First-principles data

With r²SCAN, we obtain for Zn4Rh2La (P4_2/mnm) a PDOS(EF) of lanthanum 5d orbitals per eV per atom of La of 0.49, a PDOS(EF) of lanthanum 4f orbitals per eV per atom of La of 0.063, a PDOS(EF) of rhodium 4d orbitals per eV per atom of Rh of 0.33 and a PDOS(EF) of zinc 3d orbitals per eV per atom of Zn of 0.009.
With GW (G0W0 from HSE06), we obtain for Ba3SiO (Imma) a calculated smallest direct gap of 0.52 eV, a quasiparticle residue at the top of the valence band of 0.71, a quasiparticle residue at the bottom of the conduction band of 0.73, a calculated band gap in the presence of spin-orbit coupling of 0.52 eV and a calculated direct band gap with SOC of 0.52 eV. Experimentally, Ba3SiO (orthorhombic inverse perovskite, Pnma) has a band gap of 0.62 eV (ceramic, 300 K, diffuse reflectance).
With r²SCAN, we obtain for Pt5SnSi (P4/mmm) a rigidity modulus of 76.2 GPa, an elastic modulus (E) of 205 GPa, a ν of 0.35, a ρ_calc of 16.7 g/cm^3, an inverse volume compressibility of 224 GPa and an elastic anisotropy (universal index) of 0.53.
With HSE, we obtain for MgAgNa2Br5 (Cmc2_1) a calculated smallest direct gap of 3.89 eV and a calculated band gap in the presence of spin-orbit coupling of 3.87 eV.
With r2SCAN+rVV10, we obtain for BiCa4SbS (I4mm) an elastic stiffness C11 of 104 GPa, an elastic stiffness C12 of 4.3 GPa, an elastic stiffness C13 of 16.6 GPa, an elastic stiffness C33 of 100 GPa, an elastic stiffness C44 of 19.3 GPa and an elastic stiffness C66 of 17.0 GPa.
With r2SCAN+U shifted to the HSE06 gap, we obtain for Sr2CoNpO6 (P21/c) a n∞ of 2.17, an electronic part of the relative permittivity (εel) of 4.71, a refractive index n (λ = 589 nm) of 2.27, a zero-frequency electronic birefringence Δn(0) of 0.008, a Δn(589 nm) of 0.008 and an Abbe coefficient of 15.
With r²SCAN, we obtain for Sn2Zn2Ni3 (R3m) a cell volume per atom of 14.8 Å³/atom.
With r²SCAN, we obtain for Rb3SrP2O8 (C2/m) a cell volume per atom of 16.9 Å³/atom.
Calculations on Co3MgO6 (C2) with r2SCAN+U yield a rigidity modulus of 81.6 GPa, an elastic modulus (E) of 204 GPa, a ν of 0.25, a ρ_calc of 5.04 g/cm^3, an inverse volume compressibility of 125 GPa and an elastic anisotropy (universal index) of 1.2.
With r2SCAN+rVV10, we obtain for C8H5F (P2_1) a me* (4° from a*) of 2.9 m₀, an electron effective mass along [010] of 8.7 m₀ and an effective electron mass at 4° to the c direction of 9.7 m₀.
With r²SCAN, we obtain for Ni3InAs (Pmmn) a Drude plasma frequency of 4.22 eV, a square root of the mean-square Fermi velocity of 4.35 ×10⁵ m/s, a bulk resistivity × electron mean free path of 12.8 ×10⁻¹⁶ Ω m², an ωp,min of 2.79 eV, a plasma frequency along the direction where it is highest of 5.50 eV and a ρλ product along the best axis of 8.07 ×10⁻¹⁶ Ω m².
With r2SCAN+rVV10, we obtain for C10H9Cl2NO3 (P-1) a nitrogen 2p occupation number per atom of 1.8, an occupied N 2p band center relative to the valence band maximum of -7.94 eV, a chlorine 3p occupation number per atom of 5.0 and an occupied Cl 3p band center relative to the valence band maximum of -3.60 eV.
With r²SCAN, we obtain for Pt6ZnIn (P4/mmm) a DOS(EF) (with SOC) of 0.83 per eV per atom.
Calculations on CaFeF5 (C2/c) with HSE yield a calculated E_gap of 4.98 eV.
With r²SCAN, we obtain for LuAsSe (Pnma) an elastic stiffness C11 of 150 GPa, an elastic stiffness C12 of 41.4 GPa, an elastic stiffness C13 of 41.3 GPa, an elastic stiffness C22 of 165 GPa, an elastic stiffness C23 of 57.5 GPa and an elastic stiffness C33 of 156 GPa.
With r²SCAN, we obtain for Sr3LaRh8 (R3m) a volume-normalized absorption cross section of a small nanosphere in water (400–700 nm) of 19 μm²/μm³ and a volume-normalized absorption cross section of a small nanosphere in water (700–1350 nm) of 3.3 μm²/μm³.